Simulation summary

formula, space group, case, observed, method, remark, result
ordered Sr₂Zn₀.₅Cd₀.₅Bi₂, Cm, -, -, SevenNet-l3i5+D3(BJ) (machine-learned potential), doubtful: it relaxed to a cell whose proportions differ from the given one's by over 8%, S-wave velocity of the polycrystalline material 1.352 km s⁻¹; Debye temperature from elastic constants 140.6 K
K2LiSb, R3m, -, -, WC, -, effective mass of electrons 0.14 m₀
Ti₂TaC₃, P3̄m1, -, -, RPA@r2SCAN, doubtful: it includes the strain energy of another functional's geometry, formation energy -0.9 eV per atom
Ti5MoCo4, P4/mmm, -, -, GGA-PBEsol, without LO-TO splitting, highest optical phonon frequency at Γ 339 cm-1
MgSiO3, C2/m, +0.8% biaxial strain in the (001) plane, unstrained MgSiO3 (Pbca): volume 10.40 Å³/atom (diffraction), r²SCAN, -, average volume per atom 10 Å³ per atom
ordered Cs₀.₅K₁.₅S, P4̄m2, -, -, r²SCAN, -, average volume per atom 37 Å³ per atom
ordered HgS₀.₇₅Se₀.₂₅, I4/mmm, on the lattice of Cd4S3Se, -, GGA-PBEsol, -, wavenumber of the lowest-lying optical phonon at the Brillouin zone centre (negative if imaginary) 42.69 cm-1
FeNiPd₂P₂, P4̄m2, -, -, HSE06, -, theoretical band gap Eg 0.0 eV
AgAu₂TeSe₃I, Cm, -, -, PET-OMAD-S (machine-learned potential), without LO-TO splitting, highest optical phonon frequency at Γ 216 cm-1
Ir₃In, I4/mmm, -, -, rev-vdW-DF2, -, average volume per atom 16 Å³ per atom
Ni₃Ga, I4/mmm, -, -, SG4, -, average DOS within approximately ±0.2 eV of the Fermi level 1.311 states/eV per atom; avg. Fermi velocity vF 1.838 10⁵ m/s; polarization-averaged intraband plasma energy 4.414 eV; in-plane Drude plasma frequency 3.897 eV; Drude plasma frequency for light polarized along c 5.299 eV; mean ρ0 × λ over crystal directions 8.358 10⁻¹⁶ Ω m²
MgCd4Te5, R3m, -, -, SG4, -, formation energy -0.4 eV per atom
ordered Cd₀.₅Mg₀.₅S₀.₅Se₀.₅, R3m, -, -, r²SCAN, -, formation energy -1.2 eV per atom
LiYS2, I41/amd, -, -, PET-OMat-S (machine-learned potential), -, formation energy -1.9 eV per atom
BaAg₂GeSSe₃, P1, -1% uniaxial strain along [100], -, CAM-B3LYP, -, theoretical band gap Eg 3.7 eV
Ga₂AlBAs₄, P4̄2m, -, -, r²SCAN, -, harmonic average of the effective mass of holes over crystal directions 0.191 m₀